Calculated properties

1. rhombohedral In6WO12 (indium tungsten oxide) (R-3, #148), Cr on the In site: r2SCAN with HSE06 band edges transition level above valence band (+3/+2) 1.49 eV, transition level below conduction band (+3/+2) 2.21 eV, transition level above valence band (+2/+1) 1.83 eV, transition level below conduction band (+2/+1) 1.87 eV, transition level above valence band (+1/0) 2.10 eV, transition level below conduction band (+1/0) 1.60 eV
2. monoclinic Al2Cu2Te3Se (C2, #5), N on the Te site, direct coordinates 0.25 0.74 0.76, Wyckoff symbol 4c: DD-RSH-CAM transition level above valence band (0/-1) 0.06 eV, transition level below conduction band (0/-1) 2.42 eV
3. GdV0.5Ga0.5O3 (Pnma, #62), disordered solid solution: r2SCAN+U mean nearest neighbour distances (V–O) 2.02 Å, mean nearest neighbour distances (Ga–O) 1.99 Å
4. chalcopyrite GaInP2, Si on the Ga site: DD-RSH-CAM transition level above valence band (+1/0) 2.02 eV, transition level below conduction band (+1/0) 0.01 eV
5. orthorhombic Sr-Sn compound Sr2Sn (Pnma, #62), La on the Sr site, 4c site at fractional coordinates (0.15, 0.25, 0.57), growth optimized for forming this defect: r2SCAN with HSE06 band edges formation energy with Fermi level at valence band top (charge +1) -0.37 eV, formation energy with Fermi level at valence band top (charge 0) 0.21 eV
6. Ru2FeSi (Fm-3m), (110) surface, ending in Ru2FeSi over Ru2FeSi: r²SCAN tensile surface stress averaged over directions 3.4 N/m
7. hexagonal Zr-Fe-Zn compound Zr6FeZn2 (P-62m, #189), (11-20) face, terminated by 2 Zr, with FeZn2 beneath: r²SCAN work function 3.30 eV
8. orthorhombic Er2HfS5 (erbium hafnium sulfide) (Pnma, #62), Co on the Hf site: r2SCAN with HSE06 band edges emission width at 300 K (electron capture at charge 0) 0.33 eV
9. beta-Pd3Mg (Pm-3m, #221), (111) face, Pd3Mg-terminated, with Pd3Mg beneath: r²SCAN work function 4.60 eV
10. GdTi0.125Al0.875O3 (Pnma, #62), disordered solid solution: r2SCAN+U volume 10.6 Å³/atom
11. rhombohedral BaCo2As2O8 (R-3, #148), (01-12) face, O-terminated, with Co beneath, from the bulk band edges: HSE06 electron affinity 2.91 eV
12. ferroelectric orthorhombic HfO2, W on the Hf site: DD-RSH-CAM (remark: further charges may be stable) transition level above valence band (+2/+1) 3.29 eV, transition level below conduction band (+2/+1) 3.90 eV, transition level above valence band (+1/0) 3.63 eV, transition level below conduction band (+1/0) 3.56 eV, transition level above valence band (0/-1) 5.01 eV, transition level below conduction band (0/-1) 2.17 eV
13. wurtzite ZnS (P6_3mc, #186), Zn-on-S antisite defect, Δμ at the growth limit of lowest defect ΔH_f: r2SCAN with HSE06 band edges formation energy with Fermi level at valence band top (charge +2) -0.44 eV, formation energy with Fermi level at valence band top (charge +1) 1.35 eV, formation energy with Fermi level at valence band top (charge 0) 3.31 eV, formation energy with Fermi level at valence band top (charge -1) 6.03 eV, formation energy with Fermi level at valence band top (charge -2) 9.54 eV, formation energy with Fermi level at valence band top (charge -3) 13.22 eV
14. tetragonal Mg2Cd3Se5 (magnesium cadmium selenide) (I-4m2, #119), Li on the Mg site: r2SCAN+rVV10 with HSE06 band edges (remark: further charges may be stable) zero phonon line (electron capture at charge 0) 1.85 eV, relaxation energy (electron capture at charge 0) 0.57 eV, mean phonon energy (electron capture at charge 0) 23 meV, lower bound on the Huang Rhys factor (electron capture at charge 0) 24.5, classical barrier to nonradiative capture (electron capture at charge 0) 0.73 eV, emission peak if radiative (electron capture at charge 0) 1.29 eV
15. h-BN, Cd on the B site, Δμ at the growth limit of lowest defect ΔH_f: r2SCAN+rVV10 with HSE06 band edges (remark: further charges may be stable) formation energy with Fermi level at valence band top (charge 0) 6.59 eV, formation energy with Fermi level at valence band top (charge -1) 9.62 eV
16. orthorhombic Ba2CaPd3O6 (barium calcium palladium oxide) (Fmmm, #69), Co on the Pd site, 8g site at (0.33, 0, 0): HSE06 transition level above valence band (+1/0) 1.18 eV, transition level below conduction band (+1/0) 1.88 eV, transition level above valence band (0/-1) 2.99 eV, transition level below conduction band (0/-1) 0.07 eV
17. hexagonal Zr5FeSb3 (zirconium iron antimonide) (P6_3/mcm, #193), (0001) face, terminated by ZrFe (out of Zr2Fe), with Zr3Sb3 beneath and, on the other side, terminated by Zr (out of Zr2Fe), with Zr3Sb3, Zr2Fe and Zr3Sb3 beneath: r²SCAN mean surface energy 1.43 J/m², mean tensile surface stress averaged over directions 2.0 N/m
18. 3R-MoSeS (R3m, #160), hole self-trapping: r2SCAN+rVV10 (remark: no self-trapped carrier was found) trapping energy 0.00 eV
19. tetragonal Fe2Ca3O5Cl2 (I4/mmm, #139), (105) face, terminated by a half layer of Ca, with O beneath: r2SCAN+U+rVV10 outer atoms move out from slab middle (Ca) -0.61 Å
20. NaHgPO4 (Cmcm), (010) surface, ending in half a plane of O over Hg: r²SCAN surface energy 0.35 J/m2
21. orthorhombic Sr-Mg-Sn compound SrMgSn (Pnma, #62), (101) face, SrSn-terminated, with Sr beneath: r²SCAN work function 2.62 eV
22. cubic Sc2O3 (Ia-3, #206), N–H defect pair (N_O–H_i): PBE0 (remark: N_O–H_i(+5) may not be converged) binding energy (positive if they attract) (N_O(+4) + H_i(+1) → N_O–H_i(+5)) -0.73 eV
23. kesterite SnZnCuAgSe4, interstitial H atom: r2SCAN+rVV10 with HSE06 band edges transition level above valence band (+1/0) 0.78 eV, transition level below conduction band (+1/0) 0.01 eV
24. Mg4ZrN4 (P-1), C on N's site, site 2i at 0.5 0.8 0.9: r2SCAN with HSE06 band edges emission width at 300 K (hole capture at charge -1) 0.43 eV
25. trigonal AlScTeO6 (P-31c, #163), Sb on the Te site: HSE06 (remark: further charges may be stable) transition level above valence band (0/-1) 0.89 eV, transition level below conduction band (0/-1) 4.40 eV
26. LaSbP (24.4% P) (Fm-3m, #225), disordered solid solution: r2SCAN+rVV10 volume 33.0 Å³/atom
27. cubic Tb3Cu3Sb4 (terbium copper antimonide) (I-43d, #220), Mg on the Tb site: r2SCAN with HSE06 band edges (remark: 4f levels left out) transition level above valence band (0/-1) 0.01 eV, transition level below conduction band (0/-1) 0.56 eV
28. Sb2S3 (C2/m): r2SCAN+rVV10 volume 25.6 Å³/atom [observed: Sb2S3 (Pnma): volume 24.16 Å³/atom (diffraction)]
29. η2-AlCu, isolated P impurity: r²SCAN (remark: it replaces Al) heat of solution at saturation 2.11 eV, change of volume -1.2 Å³ per solute atom
30. LaZnSbO (P4/nmm), (100) surface, ending in LaZnSbO over LaZnSbO, from the bulk band edges: r²SCAN ionization potential 3.35 eV
31. orthorhombic Ta2Pt3Se8 (tantalum platinum selenide) (Pbam, #55), As on the Se site, Wyckoff position 4g (0.03, 0.84, 0), chemical potential limit giving the lowest defect formation energy: r2SCAN with HSE06 band edges formation energy with Fermi level at valence band top (charge +1) 1.02 eV, formation energy with Fermi level at valence band top (charge 0) 1.25 eV, formation energy with Fermi level at valence band top (charge -1) 1.84 eV
32. triclinic AgBSe2 (P-1, #2): r2SCAN+rVV10 layer electron affinity 4.01 eV, layer thickness between outermost nuclei 3.35 Å, layer spacing in the crystal 6.07 Å, shortest contact between layers 3.66 Å